{"compound": "MgSO3·5H2O", "space_group": "P1", "method": "r2SCANh", "atomic volume [A^3/atom]": 8.3}
{"compound": "KNH2", "space_group": "P2_1/m, monoclinic", "method": "SCAN", "atomic volume [A^3/atom]": 12.9, "observed": "volume = 13.86 Å³/atom (diffraction)"}
{"compound": "FeMnSi2", "space_group": "P2_1, monoclinic", "method": "DFT-r2SCAN", "atomic volume [A^3/atom]": 11.3}
{"compound": "Dy2Eu3Si3", "space_group": "P4/mmm, tetragonal", "method": "DFT-r2SCAN", "atomic volume [A^3/atom]": 29.3}
{"compound": "VAg2LiO4", "space_group": "P2_1/c, monoclinic", "method": "DFT-r2SCAN", "atomic volume [A^3/atom]": 13.5}
{"compound": "FeCrB8", "space_group": "P2_1/c, monoclinic", "method": "DFT-r2SCAN", "atomic volume [A^3/atom]": 7.3}
{"compound": "Sc2GeSe5", "space_group": "P1, triclinic", "method": "r2SCAN+rVV10", "atomic volume [A^3/atom]": 24.8}
{"compound": "GaZnN2", "space_group": "R-3m, rhombohedral", "method": "DFT-r2SCAN", "atomic volume [A^3/atom]": 12.0}